{"compound": "rhombohedral Au₃Pt₂", "space_group": "No. 166", "system": "(0001) in-plane biaxial strain of -1%", "method": "HSE06", "average volume per atom [Å³ per atom]": 16.3}
{"compound": "cubic N₂H₈AtCl", "space_group": "No. 216", "method": "PET-MAD-S 1.6 (machine-learned potential)", "average volume per atom [Å³ per atom]": 12.2}
{"compound": "monoclinic WAs₂", "space_group": "No. 12", "system": "(001) in-plane biaxial strain of +0.5%", "method": "PBEsol", "average volume per atom [Å³ per atom]": 16.8}
{"compound": "tetragonal CuMoTiHf", "space_group": "No. 99", "method": "r²SCAN+SOC", "average volume per atom [Å³ per atom]": 16.3}
{"compound": "monoclinic Sc₄PAsBiSb", "space_group": "No. 10", "method": "vdW-DF-cx", "average volume per atom [Å³ per atom]": 22.3}
{"compound": "monoclinic Ga₂AlInO₆", "space_group": "No. 8", "method": "r²SCAN+rVV10", "average volume per atom [Å³ per atom]": 10.9}
{"compound": "rhombohedral ordered Mg₀.₅Hg₀.₅Se", "space_group": "No. 160", "method": "GAM", "average volume per atom [Å³ per atom]": 30.0}
{"compound": "monoclinic ordered Ta₅Mo₀.₅W₀.₅", "space_group": "No. 12", "method": "r2SCAN", "average volume per atom [Å³ per atom]": 17.6}
{"compound": "orthorhombic BiLi₄RbCsSb", "space_group": "No. 25", "method": "LDA", "average volume per atom [Å³ per atom]": 29.1}
{"compound": "hexagonal TaYN₂", "space_group": "No. 194", "method": "r²SCAN+SOC", "average volume per atom [Å³ per atom]": 12.0}
{"compound": "hexagonal YLaO₃", "space_group": "No. 194", "method": "vdW-DF3-opt2", "average volume per atom [Å³ per atom]": 16.6}
{"compound": "cubic AlLaO₃", "space_group": "No. 221", "method": "r2SCAN", "average volume per atom [Å³ per atom]": 10.9, "experiment": "volume = 11.08 Å³/atom (diffraction)"}
{"compound": "Ta6C5", "space_group": "C2/m", "method": "PET-OMAD-S (machine-learned potential)", "average volume per atom [Å³ per atom]": 11.8}
{"compound": "Ga5N4As", "space_group": "Imm2", "method": "r²SCAN+rVV10", "average volume per atom [Å³ per atom]": 13.1}
{"compound": "spinel Ti₂MgO₄", "system": "+1% strain applied along the [001] axis", "method": "r²SCAN-L", "average volume per atom [Å³ per atom]": 10.8}
{"compound": "monoclinic Ca₅B₃O₉F", "space_group": "No. 8", "system": "pressure: 6 GPa", "method": "r2SCAN", "average volume per atom [Å³ per atom]": 11.9, "experiment": "Ca5B3O9F (Cm) at ambient pressure: volume = 12.59 Å³/atom (diffraction)"}
{"compound": "Cd4SSe2Te", "space_group": "C2/m", "method": "HSE06", "average volume per atom [Å³ per atom]": 23.7}
{"compound": "tetragonal Lu₂SrS₂H₄", "space_group": "No. 139", "system": "+1% strain applied along the [100] axis", "method": "r2SCAN", "average volume per atom [Å³ per atom]": 14.6}
{"compound": "monoclinic PtHfSSe₃", "space_group": "No. 6", "method": "HSE06+D3(BJ)", "average volume per atom [Å³ per atom]": 21.0}
{"compound": "orthorhombic Al₃GaScN₅", "space_group": "No. 44", "method": "PET-OMat-S (machine-learned potential)", "average volume per atom [Å³ per atom]": 11.6}
{"compound": "tetragonal Ga₂Co₂LaB", "space_group": "No. 123", "method": "PET-OMat-S (machine-learned potential)", "average volume per atom [Å³ per atom]": 15.3}
{"compound": "tetragonal AlCuNi₂", "space_group": "No. 139", "system": "(001) in-plane biaxial strain of +0.5%", "method": "PET-OMat-S (machine-learned potential)", "average volume per atom [Å³ per atom]": 11.6}
{"compound": "tetragonal TaP", "space_group": "No. 109", "method": "PET-MAD-S 1.6 (machine-learned potential)", "average volume per atom [Å³ per atom]": 15.7}
{"compound": "hexagonal PdB₃", "space_group": "No. 187", "method": "HSE06", "average volume per atom [Å³ per atom]": 8.6}
{"compound": "BaZnIn3", "space_group": "I-4m2", "method": "r²SCAN+D4+SOC", "average volume per atom [Å³ per atom]": 27.6}
{"compound": "Pb3MgS4", "space_group": "Amm2", "method": "LDA", "average volume per atom [Å³ per atom]": 22.9}
{"compound": "In3Al3As2Sb4", "space_group": "P3m1", "method": "PBEsol", "average volume per atom [Å³ per atom]": 29.7}
{"compound": "monoclinic ordered Cs₀.₂₅Rb₀.₇₅Te", "space_group": "No. 6", "method": "r2SCAN", "average volume per atom [Å³ per atom]": 41.9}
{"compound": "cubic Zn₄ScCa", "space_group": "No. 216", "method": "PBEsol", "average volume per atom [Å³ per atom]": 17.5}
{"compound": "orthorhombic ordered MgCl₁.₅Br₀.₅", "space_group": "No. 25", "method": "rVV10", "average volume per atom [Å³ per atom]": 27.0}
{"compound": "rhombohedral Al₃AgZr₂", "space_group": "No. 166", "method": "AM05", "average volume per atom [Å³ per atom]": 17.5}
{"compound": "tungstenite (WS₂)", "space_group": "No. 194", "system": "+3% strain applied along the [112̄0] axis", "method": "optB88-vdW", "average volume per atom [Å³ per atom]": 18.7, "experiment": "unstrained WS2 (P63/mmc): volume = 17.68 Å³/atom (diffraction)"}